Calculated properties

According to r²SCAN, platinum diarsenide (PtAs2) in Pa-3, No. 205 has a theoretical Eg^dir of 1.111 eV.

At the r²SCAN level, Hf2ScRbO6 in P4/mmm, No. 123 shows a theoretical Eg^dir of 2.090 eV.

According to LDA, C12H14Cl4N4O2Pt in P-1, No. 2 (P = 1.5 GPa) has a theoretical Eg^dir of 1.544 eV.

According to HSEsol, corundum-type Nb2Mg4O9 has a theoretical Eg^dir of 5.314 eV.

According to DD-PBE0, yttrium orthoaluminate perovskite ((100) biaxial strain, ε = +3%) has a theoretical Eg^dir of 7.652 eV.

At the OFR2 level, SnHf2S4Se2 in P3m1, No. 156 (P = 1 GPa) shows a theoretical Eg^dir of 1.444 eV.

At the HSEsol level, chalcopyrite cadmium tin phosphide ((001) biaxial strain, ε = +1.5%) shows a theoretical Eg^dir of 0.963 eV. In the lab, unstrained CdSnP2 (chalcopyrite, I-42d) shows a band gap of 1.17 eV.

At the HSE level, zinc-blende gallium nitride shows a theoretical Eg^dir of 3.047 eV. When it is measured, the band gap is 3.23 eV (zincblende, 298 K).

According to mTASK, tungsten disulfide (WS2) in P-6m2, No. 187 (P = 1.5 GPa) has a theoretical Eg^dir of 2.202 eV. Experiment gives WS2 (phase not stated) at ambient pressure a smallest direct gap of 1.93 eV (single crystal, 5 K, exciton transition at K point, optical absorption).

At the HSE06+D3 level, 3R-MoSe2 in R3m (+2% uniaxial strain along [0001], other dimensions held) shows a theoretical Eg^dir of 2.042 eV and a directionally averaged hole effective mass (harmonic mean) of 0.938 m_0. Experiment gives MoSe2 (phase not stated) a hole mass of 0.75 m_e (monolayer, spin-resolved, heavier of two spin-split valence bands). Experiment gives unstrained MoSe2 (P63/mmc) a smallest direct gap of 1.42 eV (bulk).

At the HSE level, YBiO2Se in Cmcm (+2.4% biaxial strain in the (100) plane) shows a theoretical Eg^dir of 2.580 eV, a directionally averaged hole effective mass (harmonic mean) of 0.570 m_0, a strain energy per atom of 10.28 meV atom⁻¹ and a mean in-plane stress σ∥ (positive = tensile) of 3.705 GPa.

At the DSH level, Ta2O5 in Cmmm (+1.8% shear strain between [001] and [100]) shows a theoretical Eg^dir of 5.260 eV. In experiments on unstrained Ta2O5 (Amm2), the band gap is 4.0 eV (powder, diffuse reflectance).

At the PBE0 level, CaCsClBr2 in Cmcm, No. 63 shows a theoretical Eg^dir of 6.774 eV.

According to SCAN+rVV10, ordered Mg0.6Hg0.4S0.2Te0.8 in R3m, No. 160 has a theoretical Eg^dir of 0.426 eV.

At the M06-SX level, Ba3Mg4Zn2Sb6 in P31m (-2.4% uniaxial strain along [11-20]) shows a theoretical Eg^dir of 1.276 eV.

According to HSE, lithium niobate (LiNbO3) in C2/m, No. 12 has a theoretical Eg^dir of 4.561 eV. Measurements on LiNbO3 (R3c) find a smallest direct gap of 3.9 eV (single crystal, 298 K, direct transition).

According to HSE06@PBE, LuAlLa2O6 in Pm, No. 6 (+2% [001] uniaxial strain, lateral dimensions fixed) has a theoretical Eg^dir of 5.146 eV.

At the HSE level, PdSrF6 in R-3, No. 148 shows a theoretical Eg^dir of 4.633 eV, a G_VRH of 10.45 GPa, an aggregate Young's modulus Y (VRH) of 22.51 GPa, an elastic constant C11 of 19.65 GPa, an elastic constant C12 of -5.46 GPa and an elastic constant C13 of 8.86 GPa.

According to GGA-PBEsol, AlInScN3 in P3m1, No. 156 (uniaxial [0001] strain of +1.2%) has a theoretical Eg^dir of 0.939 eV.

At the HSE06+D3(BJ) level, C4Se6 in P21/c, No. 14 shows a theoretical Eg^dir of 1.831 eV.

According to GGA-PBEsol, YLaNa2Te4 in P2/m, No. 10 has a theoretical Eg^dir of 1.206 eV.

According to DSH, SrPtF6 in Fm-3m (+1.5% biaxial strain in the (001) plane) has a theoretical Eg^dir of 9.266 eV.

According to TM, NaLaSeSO8 in P3m1, No. 156 (lattice fixed to that of LaAgSeSO8) has a theoretical Eg^dir of 4.110 eV.

According to evGW0@PBEsol, sodium octafluorotantalate (Na3TaF8) in C2/c, No. 15 (P = 6 GPa) has a theoretical Eg^dir of 10.19 eV.